First-principles data

Ag2BeSiO4 in Pc by HSE06@PBE → computed smallest direct gap 2.786 eV
LiCuIn2Te4 in I-4 by DFT (PBEsol) → electron effective mass 0.08 electron masses
Rb12IClBr10 in C2/m, at 4.5 GPa by AM05 → computed smallest direct gap 4.553 eV
beta-tin-type indium monoantimonide in I-4m2, biaxially strained by +0.8% in the (001) plane by DFT (PBEsol) → lattice constant a 5.856 Å, lattice constant c 3.155 Å, density 7.263 g/cm³, mean distance to the nearest neighbour 3.032 Å, shortest distance from In to its first shell of neighbours 3.032 Å, longest distance from In to its first shell of neighbours 3.155 Å; vs observed: unstrained InSb (zincblende, F-43m): density = 5780 kg/m³ (298 K)
Mn6IrPt in P-6m2, +1.5% biaxial strain in the (0001) plane, other dimensions held by PET-OMat-S (machine-learned potential) → energy relative to the unstrained cell 6.744 meV/atom, mean in-plane stress, positive in tension 5.566 GPa
Lu2Co12As7 in P-6 by DFT (PBE) → lattice constant a 9.333 Å, lattice constant c 3.690 Å
Ba2LuNi3O7 in Pmmm by PBE+U → formation energy -2.23 eV per atom
BiAlO3 in R32 by DFT (PBEsol) → computed smallest direct gap 1.189 eV
Sc2In in P6_3/mmc, biaxially strained by +1% in the (11-20) plane by MACE-MPA-0 (machine-learned potential) → energy relative to the unstrained cell 1.749 meV/atom, mean in-plane stress, positive in tension 1.178 GPa
GaAl2P2As in Imm2 by DFT (PBE) → transverse speed of sound in a polycrystal 3.701 km/s, elastic Debye temperature 438.2 K
tin(IV) oxide in C222_1 by DFT (PBEsol) (remark: without LO-TO splitting) → highest zone-center phonon 911 cm⁻¹; vs observed: SnO2 (rutile, P42/mnm): highest zone-centre phonon = 776 cm⁻¹ (B2g Raman)
Hf6O in P-31c, biaxially strained by +2% in the (0001) plane by DFT (r2SCAN) → volume 20.0 Å³ per atom
Ag3GaO3 in R32 by WC → volume 14.4 Å³ per atom
CoPtPdNi in Pm by EAM (force field) → shear modulus (Hill average) 59.81 GPa, Young's modulus (Hill average) 163.8 GPa
CoNiSi4 in R-3m by DFT (PBE) → volume 13.0 Å³ per atom
Mg2ZnO3 in Immm, biaxially strained by +2% in the (010) plane by DFT (PBE) (remark: without LO-TO splitting) → highest zone-center phonon 489 cm⁻¹
InAlPAs in R3m by HSE06+D3(BJ) → computed band gap 1.39 eV
SrCaZr2O6 in P4/mmm by SevenNet-l3i5 (machine-learned potential) (remark: without LO-TO splitting) → highest zone-center phonon 818 cm⁻¹
MgCdTe2 in P-4m2, -0.8% [001] uniaxial strain by DFT (PBE) → lowest optical phonon at the zone centre (negative if imaginary) 43.88 cm⁻¹
ErHo2Mn4Sn4 in Immm by DFT (PBE) → formation energy -0.25 eV per atom
B1 zirconium(IV) carbide, +4.5% [001] uniaxial strain by DFT (PBE) → density 6.372 g/cm³, mean distance to the nearest neighbour 2.338 Å, shortest distance from C to its first shell of neighbours 2.338 Å, longest distance from C to its first shell of neighbours 2.461 Å, mean transverse strain -0.748 %; vs observed: unstrained ZrC (Fm-3m): density = 6.44 g/cm³
Mo2SSe3 in P3m1, biaxially strained by +1.5% in the (0001) plane by HSE06@PBE → computed smallest direct gap 1.495 eV
Ba2ZrSnO6 in P4/mmm, +3% [001] uniaxial strain by PET-MAD-S 1.6 (machine-learned potential) → volume 14.8 Å³ per atom
MnGeO4 in Cmmm by DFT (PBE) → lattice constant a 6.305 Å, lattice constant b 6.347 Å, lattice constant c 2.892 Å, density 5.497 g/cm³, mean distance to the nearest neighbour 1.892 Å, shortest distance from Ge to its first shell of neighbours 1.892 Å
LiBaMn2F11 in I4/mcm by PBE+U → lattice constant a 9.176 Å, lattice constant c 10.56 Å
Ti3V3Al2C4 in P3m1 by PET-OMAD-S (machine-learned potential) → bulk modulus 171 GPa
NdS in Fm-3m by CHGNet 0.3.0 (machine-learned potential) → volume 23.8 Å³ per atom; vs observed: volume = 23.03 Å³/atom (diffraction)
cobalt metal in Fm-3m by DFT-LDA (remark: doubtful) → bulk modulus 321 GPa; vs observed: bulk modulus = 182 GPa (300 K)
Pt2Ni2SiGe3 in Pm by MACE-MPA-0 (machine-learned potential) → volume 14.9 Å³ per atom
NbW2 in P-3m1 by PET-OMat-S (machine-learned potential) → formation energy -0.05 eV per atom
Pt in Fm-3m by r²SCAN+rVV10 → density of states within about 0.2 eV of the Fermi level 1.729 states/eV per atom, mean Fermi velocity 4.341 10⁵ m/s, shear modulus (Hill average) 58.38 GPa, Young's modulus (Hill average) 163.9 GPa, elastic constant C11 346.4 GPa, elastic constant C12 252.5 GPa; vs observed: shear modulus = 60.9 GPa (annealed), Young's modulus = 167 GPa (polycrystal, drawn), C11 = 347 GPa (cubic, single crystal, 298 K), C12 = 245.8 GPa (single crystal, 300 K, inelastic X-ray scattering)
Ta2NbCN2 in Imm2, (001) in-plane biaxial strain of +2%, no out-of-plane cell relaxation by vdW-DF-C09 → density of states within about 0.4 eV of the Fermi level 0.246 states/eV per atom